cubic BaTiO3 in Pm-3m, -2.4% uniaxial strain along [110]
functional: SevenNet-l3i5 (machine-learned potential)
mean atomic volume: 13 Å^3/atom
lab value: unstrained BaTiO3 (Pm-3m): volume = 12.86 Å³/atom (diffraction)